Computed values

Task: estimate the r2SCAN result for the (113) surface of FeGeSi30 (space group P1) (no spin) (remark: may be polar).
Answer: surface energy σ 1.55 J m⁻²

Q: What does r²SCAN+U+rVV10 give for Co3O4 (space group C2/m)?
A: The V/N is 11.2 Å³ per atom.
Experiment gives Co3O4 (Fd-3m) a volume of 9.37 Å³/atom (diffraction).

Q: What does r²SCAN+rVV10 give for Cs2HfI4Cl2 (space group I4/mmm)?
A: The enthalpy of formation is -1.76 eV per atom.

Q: What does the study of doping limits (r²SCAN, against HSE06's band edges) give for Be4Se3S (space group Pmn21)?
A: The lowest Fermi level attainable by p-type doping, referenced to the VBM is -0.72 eV and the EC − EF at the n-type doping limit is 1.07 eV.